First-principles data

Experiment gives Ni5Ce2C3 (P4/mbm) a = 8.307, c = 3.979 Å (tetragonal). We ran PBEsol on Ni5Ce2C3 (P4/mbm) and found that its lattice constant a is 8.195 Å and its lattice constant c is 3.843 Å.

When Zn4PdPt (C2/m) is calculated with r²SCAN, the lattice constant a is 8.622 Å, the lattice constant b is 3.677 Å, the lattice constant c is 5.605 Å, the calculated density is 11.12 g/cm3, the average nearest-neighbor distance is 2.673 Å and the β angle of the conventional unit cell is 108.8 degrees.

When Zn10Ni2Sc (P-1) is calculated with r²SCAN, the lattice constant a is 4.958 Å, the lattice constant b is 6.531 Å and the lattice constant c is 6.572 Å.

When Al-site Pt (PtAl) (site 1 of 3) in h-Al2Ti (substitution level 1/24) is calculated with r²SCAN, the lattice constant a is 3.913 Å, the lattice constant b is 12.11 Å, the lattice constant c is 3.966 Å, the doped-site bond distance d_avg, averaged over the 12 nearest neighbours is 2.780 Å and the change in average atomic volume is -0.347 %.

When a freestanding sheet of Mo4TiS8Se2 is calculated with r²SCAN, the lattice constant a is 3.233 Å, the lattice constant b is 14.19 Å and the thickness between the outermost atoms is 3.304 Å.

Measurements on HoNi2B2C (I4/mmm) find a = 3.517, c = 10.522 Å (body-centred tetragonal, 300 K, neutron powder diffraction profile refinement). When HoNi2B2C (I4/mmm) is calculated with PBEsol, the lattice constant a is 3.486 Å, the lattice constant c is 10.34 Å, the calculated density is 8.354 g/cm3, the average nearest-neighbor distance is 1.842 Å and the minimum interatomic distance is 1.489 Å.

When AuBa2Se (Cmcm) is calculated with r²SCAN, the lattice constant a is 4.586 Å, the lattice constant b is 25.98 Å and the lattice constant c is 4.787 Å.

When Cd-site In (InCd) (next to 4 Te) in Cd2Mg2SeTe3 (R3m) (substitution level 1/8) is calculated with r²SCAN, the lattice constant a is 4.549 Å, the lattice constant c is 44.34 Å, the doped-site bond distance d_avg, averaged over the 4 nearest neighbours is 2.902 Å and the change in average atomic volume is 1.116 %.

Experiment gives In2Se (phase not stated) a density of 6.17 g/cm³. When In2Se (P21/m) is calculated with PBEsol, the lattice constant a is 4.065 Å, the lattice constant b is 6.008 Å, the lattice constant c is 6.679 Å, the calculated density is 6.596 g/cm3, the average nearest-neighbor distance is 2.863 Å and the average distance from Se to its 6 nearest neighbors is 2.913 Å.

When Sr2B2S5 (P1) is calculated with HSE06, the lattice constant a is 5.697 Å, the lattice constant b is 6.065 Å and the lattice constant c is 8.065 Å.

We ran r²SCAN on Sn-site Zr (ZrSn) in SnCu3 (P63/mmc) (substitution level 1/6) and found that its lattice constant a is 5.527 Å, its lattice constant c is 4.265 Å, its doped-site bond distance d_avg, averaged over the 12 nearest neighbours is 2.773 Å and its change in average atomic volume is 0.454 %.

We ran r2SCAN+D3(BJ) on WTaS2Se2 (Cm) and found that its lattice constant a is 12.64 Å, its lattice constant b is 3.315 Å, its lattice constant c is 5.754 Å, its calculated density is 8.180 g/cm3, its average nearest-neighbor distance is 2.461 Å and its β angle of the conventional unit cell is 98.84 degrees.

We ran r²SCAN on Mn6Co5Ga (Cmmm) and found that its lattice constant a is 4.098 Å, its lattice constant b is 12.31 Å, its lattice constant c is 5.842 Å, its calculated density is 7.823 g/cm3, its average nearest-neighbor distance is 2.470 Å and its minimum interatomic distance is 2.447 Å.

When TiTa2B4 (Immm) is calculated with r²SCAN, the lattice constant a is 3.099 Å, the lattice constant b is 3.269 Å and the lattice constant c is 13.94 Å.

Measurements on CsIBr2 (phase not stated) find a density of 4.25 g/cm³ (orthorhombic). We ran r²SCAN on CsIBr2 (R-3m) and found that its lattice constant a is 6.584 Å, its lattice constant c is 13.02 Å, its calculated density is 4.276 g/cm3, its average nearest-neighbor distance is 2.986 Å and its average distance from Cs to its 8 nearest neighbors is 3.829 Å.

When a slab cut parallel to the (110) plane of Au2La (approximately 8 Å thick) is calculated with PBEsol, the lattice constant a is 5.938 Å, the lattice constant b is 5.938 Å, the average nearest-neighbor distance is 2.845 Å and the thickness between the outermost atoms is 6.833 Å.

When La2H2Cl3I (P3m1) is calculated with HSE06+D3, the lattice constant a is 4.076 Å and the lattice constant c is 13.89 Å.

When Ba-site La (LaBa) (site 2 of 2) in Ba6NO3F2 (C2/m) (substitution level 1/18) is calculated with r²SCAN, the lattice constant a is 6.797 Å, the lattice constant b is 11.80 Å, the lattice constant c is 6.816 Å, the doped-site bond distance d_avg, averaged over the 6 nearest neighbours is 2.583 Å and the change in average atomic volume is -1.322 %.

We ran r²SCAN on Pt9Rh2Fe (P4/mmm) and found that its lattice constant a is 3.902 Å and its lattice constant c is 11.70 Å.

When Al2In3PSb4 (R3m) is calculated with r²SCAN, the lattice constant a is 4.438 Å and the lattice constant c is 54.26 Å.

When Se-site P (PSe) (site 1 of 2) in Zn3Se2Te (P3m1) (substitution level 1/8) is calculated with r²SCAN, the lattice constant a is 4.072 Å, the lattice constant c is 10.15 Å, the doped-site bond distance d_avg, averaged over the 4 nearest neighbours is 2.307 Å and the change in average atomic volume is -1.351 %.

When Ti-site In (InTi) in ramsdellite TiO2 (Pnma) (substitution level 1/8) is calculated with r²SCAN, the lattice constant a is 9.567 Å, the lattice constant b is 3.007 Å, the lattice constant c is 4.942 Å, the doped-site bond distance d_avg, averaged over the 6 nearest neighbours is 2.129 Å and the change in average atomic volume is 4.538 %.

When Ru-site Mn (MnRu) in RuHf2Si2 (C2/m) (substitution level 1/6) is calculated with r²SCAN, the lattice constant a is 9.888 Å, the lattice constant b is 3.979 Å, the lattice constant c is 9.427 Å, the doped-site bond distance d_avg, averaged over the 4 nearest neighbours is 2.311 Å and the change in average atomic volume is -0.692 %.

When CrRbO3Cl (P21/c) is calculated with r²SCAN, the lattice constant a is 8.032 Å, the lattice constant b is 7.585 Å and the lattice constant c is 8.023 Å.